DFT results

1. In₅CuSe₆S₂ (space group R3m): PET-MAD-S 1.6 (machine-learned potential) (remark: without LO-TO splitting) highest-frequency Γ mode without LO–TO splitting 303 cm⁻¹
2. hafnium carbide (Hf₆C) (space group P3̄1m): PET-OMAD-S (machine-learned potential) (remark: without LO-TO splitting) highest-frequency Γ mode without LO–TO splitting 576 cm⁻¹
3. Cu-Zn compound CuZn₇ (space group Fm3̄m): SevenNet-0 (machine-learned potential) (remark: without LO-TO splitting) highest-frequency Γ mode without LO–TO splitting 186 cm⁻¹
4. Cr3GaC2 (space group P63/mmc): PBEsol (remark: without LO-TO splitting) highest-frequency Γ mode without LO–TO splitting 685 cm⁻¹
5. Ti-Nb-Cu compound Ti₃NbCu₂ (space group P4/mmm): PBEsol (remark: without LO-TO splitting) highest-frequency Γ mode without LO–TO splitting 260 cm⁻¹
6. Ba-Co-Bi compound BaCoBi₂ (space group Cmcm): PET-OMat-S (machine-learned potential) (remark: without LO-TO splitting) highest-frequency Γ mode without LO–TO splitting 197 cm⁻¹
7. Sr₂SI₂ (space group R3̄m): rVV10 (remark: without LO-TO splitting) highest-frequency Γ mode without LO–TO splitting 213 cm⁻¹
8. Co6N (space group P-31m): MACE-MPA-0 (machine-learned potential) (remark: without LO-TO splitting) highest-frequency Γ mode without LO–TO splitting 475 cm⁻¹
9. PbHg₄S₃Se₂ (space group Imm2): PET-MAD-S 1.6 (machine-learned potential) (remark: without LO-TO splitting) highest-frequency Γ mode without LO–TO splitting 238 cm⁻¹
10. half-Heusler MgCuSb (space group F4̄3m), (001) biaxial strain, ε = -1.5%: PET-OMat-S (machine-learned potential) (remark: without LO-TO splitting) highest-frequency Γ mode without LO–TO splitting 218 cm⁻¹
11. Ta-Mo compound Ta₁₁Mo (space group Immm): PET-MAD-S 1.6 (machine-learned potential) (remark: without LO-TO splitting) highest-frequency Γ mode without LO–TO splitting 183 cm⁻¹
12. rock-salt InP (space group Fm3̄m): SevenNet-0 (machine-learned potential) (remark: without LO-TO splitting) highest-frequency Γ mode without LO–TO splitting 98 cm⁻¹ [measured: InP (zinc blende (B3), F-43m): highest zone-centre phonon 306.9 cm⁻¹ (confocal micro-Raman)]
13. Ni-Cu compound Ni₂Cu₅ (space group C2/c): EAM (force field) (remark: without LO-TO splitting) highest-frequency Γ mode without LO–TO splitting 280 cm⁻¹
14. platinum bismuth phosphide (Pt₁₆BiP) (space group C2/m): PBEsol (remark: without LO-TO splitting) highest-frequency Γ mode without LO–TO splitting 298 cm⁻¹
15. Sc5Sb4S (space group I4/mmm): PBEsol (remark: without LO-TO splitting) highest-frequency Γ mode without LO–TO splitting 327 cm⁻¹
16. barium nickel indium oxide (BaNi₄InO₇) (space group F4̄3m): MACE-MPA-0 (machine-learned potential) (remark: without LO-TO splitting) highest-frequency Γ mode without LO–TO splitting 460 cm⁻¹
17. aluminum hydride (AlH₃) (space group R3̄c), at 20 gigapascals: PBEsol (remark: without LO-TO splitting) highest-frequency Γ mode without LO–TO splitting 2061 cm⁻¹
18. Ge2Si7C (space group R3m): PET-OMat-S (machine-learned potential) (remark: without LO-TO splitting) highest-frequency Γ mode without LO–TO splitting 727 cm⁻¹
19. Mn-Ru-Co compound MnRu₅Co₆ (space group Cmmm): PET-OMat-S (machine-learned potential) (remark: without LO-TO splitting) highest-frequency Γ mode without LO–TO splitting 244 cm⁻¹
20. Hf₄Si₂CN (space group P3̄m1): HSE06 (remark: without LO-TO splitting) highest-frequency Γ mode without LO–TO splitting 607 cm⁻¹
21. Mg-Sc-Fe compound MgSc₂Fe (space group P4/mmm), (001) biaxial strain, ε = +2%: HSE12 (remark: without LO-TO splitting) highest-frequency Γ mode without LO–TO splitting 296 cm⁻¹
22. Co-Pt-Cu compound Co₂PtCu (space group P4mm): r2SCAN (remark: without LO-TO splitting) highest-frequency Γ mode without LO–TO splitting 261 cm⁻¹
23. In₅Br₄I (space group C2/m): PET-MAD-S 1.6 (machine-learned potential) (remark: without LO-TO splitting) highest-frequency Γ mode without LO–TO splitting 96 cm⁻¹
24. strontium calcium ruthenium oxide (SrCaRu₂O₆) (space group P4/mmm): SevenNet-0 (machine-learned potential) (remark: without LO-TO splitting) highest-frequency Γ mode without LO–TO splitting 637 cm⁻¹